Simulation summary

Sn2BiNbO6 (R3), +1.5% axial strain in the [11-20] direction | DFT (LDA) (remark: doubtful) | conduction-band effective mass 1.14 mₑ
Lu2S2Te (Immm) | v2-sregTM (remark: doubtful) | conduction-band effective mass 0.35 mₑ
PdSeBr (C2/m) | vdW-DF-cx | conduction-band effective mass 0.48 mₑ
Cu2CdGeSeS3 (P1) | HLE16 | conduction-band effective mass 0.26 mₑ
C4H5BrClN3 (P-1), P = 1.5 GPa | HISS (remark: doubtful) | conduction-band effective mass 3.29 mₑ
Ag2CdBr2I2 (P1) | DFT-r2SCAN | conduction-band effective mass 0.28 mₑ
BeZnSi2As4 (I-42m) | DFT (LDA) | conduction-band effective mass 0.16 mₑ
Sr2CoNbO6 (Fm-3m) | DFT (LDA) (remark: doubtful) | conduction-band effective mass 0.45 mₑ
CsCuF6 (R-3), (10-10) biaxial strain, ε = +1.5% | DFT-r2SCAN (remark: doubtful) | conduction-band effective mass 3.74 mₑ
ordered InSe0.5S0.5 (P2_1/m) | DFT-r2SCAN | conduction-band effective mass 0.15 mₑ
Na2TlNbO4 (I-42m), +2% biaxial strain in the (110) plane, other dimensions held | DFT-HSE06 | conduction-band effective mass 0.66 mₑ
orthorhombic tridymite (silicon dioxide) (C222_1) | DFT-PBEsol | conduction-band effective mass 0.55 mₑ [observed: SiO2 (amorphous): electron mass 0.5 m_e (film, tunnelling effective mass, thermally grown thin oxide, Fowler-Nordheim tunnelling)]
Ti2RuNiBi2 (I-42d), +1.6% biaxial strain in the (001) plane | DFT-HSE06 | conduction-band effective mass 0.76 mₑ
HfTi2Pt4Sb4 (Ama2) | DFT-PBEsol (remark: doubtful: it relaxed to a cell whose proportions differ from the given one's by over 8%) | conduction-band effective mass 0.58 mₑ
LuGaB2O6 (R-3), (0001) biaxial strain, ε = +3% | DFT-PBEsol | conduction-band effective mass 0.55 mₑ
cubic STO (Pm-3m), +1.5% shear, axes [001] and [110] | vdW-DF-C09 | conduction-band effective mass 0.55 mₑ [observed: SrTiO3 (Pm-3m): electron mass 1.8 mₑ (roughly, a density-of-states mass, at light doping, below 9 K, from the electronic specific heat, on Nb-doped single crystals)]
C2H2N4O12 (P2_1/c), (010) biaxial strain, ε = -2.4% | r²SCAN+D3(BJ) | conduction-band effective mass 7.01 mₑ
ramsdellite-type titania, +3% axial strain in the [010] direction | vdW-DF-cx | conduction-band effective mass 2.39 mₑ [observed: unstrained TiO2 (anatase, I41/amd): electron mass 1 m_e (approximate)]
C6H8N10O10 (P-1), P = 3 GPa | rVV10 | conduction-band effective mass 3.80 mₑ
ordered AlP0.5As0.5 (Pmn2_1), -1.2% axial strain in the [010] direction | vdW-DF-cx | conduction-band effective mass 0.33 mₑ
C4H10Br2CuN10 (P-1), P = 4 GPa | r²SCAN+rVV10 (remark: doubtful) | conduction-band effective mass 4.70 mₑ
Na2ZnSiSe4 (I-4), P = 6 GPa | DFT-r2SCAN (remark: doubtful) | conduction-band effective mass 0.24 mₑ
wurtzite zinc sulphide, (11-20) biaxial strain, ε = +3% | DFT-PBEsol | conduction-band effective mass 0.16 mₑ [observed: unstrained ZnS (P63mc): electron mass 0.28 m_e (experimental value quoted from Madelung's 1992 compilation)]
C4H8N2O2Se (P-1) | DFT (LDA) (remark: doubtful) | conduction-band effective mass 3.46 mₑ
C5H6N2O5 (P-1), P = 2 GPa | rVV10 (remark: doubtful) | conduction-band effective mass 3.61 mₑ
BaBiCuS2Se (Cmcm) | vdW-DF2 | conduction-band effective mass 0.32 mₑ
C2N2Te3 (Pnma) | DFT (LDA) | conduction-band effective mass 0.55 mₑ
C6H8O4 (P1), P = 4 GPa | PBEsol+D3(BJ) (remark: doubtful: the cell's symmetry or starting geometry may have kept it from a lower structure) | conduction-band effective mass 2.46 mₑ
NiGeO3 (R-3) | DFT-PBEsol | conduction-band effective mass 2.29 mₑ
CsCu2P (I4_1/amd) | DFT-HSE06 | conduction-band effective mass 0.42 mₑ
Mg4Zn3CdSe8 (C2), +4.5% uniaxial strain along [001], other dimensions held | DFT-r2SCAN | conduction-band effective mass 0.17 mₑ
NiAg2Mn2O6 (R3) | DFT-r2SCAN | conduction-band effective mass 1.17 mₑ